Simulation summary

* Ti₂MoGa in P4/mmm, with the lattice vectors of Ti₂MoAl: SCAN+rVV10 N(E) within ~0.2 eV of EF 0.649 states/eV per atom, mean magnitude of the group velocity on the Fermi surface 3.690 10⁵ m/s
* PdNiAgIn₂ in P3m1, at 12 GPa: DFT-r2SCAN volume per atom 16.6 A^3/atom
* CrFe₄Co in F4̄3m: PBEsol+DMFT highest long-lived on-site d-electron moment in the paramagnetic (PM) phase 3.397 Bohr magnetons, largest instantaneous d-electron local moment 3.720 Bohr magnetons
* wurtzite CdTe: DFT-HSE06 volume per atom 35.4 A^3/atom [lab value: CdTe (F-43m): volume = 34.01 Å³/atom (diffraction)]